Calculated properties

Mg3WPd12 (space group P4/mmm) / PBEsol / V/N 14.8 Å³ per atom
α-CV2, +1% strain applied along the [100] axis / r2SCAN / V/N 10.9 Å³ per atom; vs observed: unstrained CV2 (Pbcn): volume = 10.99 Å³/atom (diffraction)
SrBi2TiO6 (space group R3) / r2SCAN / V/N 14.9 Å³ per atom
BrC3N (space group P21/m, No. 11), at a pressure of 8 GPa / r2SCAN+D3(BJ) / V/N 13.6 Å³ per atom